Calculated properties

Gd4GaSbS9 [Aea2] by HSEsol => volume 22 Å³ per atom; vs measured: volume = 22.16 Å³/atom (293 K, diffraction)
PtPb [P63/mmc] by r²SCAN => volume 22 Å³ per atom; vs measured: volume = 21.49 Å³/atom (diffraction)
TiAu2 [I4/mmm] by LDA => volume 16 Å³ per atom; vs measured: volume = 16.74 Å³/atom (diffraction)
NbAlCa2O6 [P2_1/c, #14] by revPBE => volume 12 Å³ per atom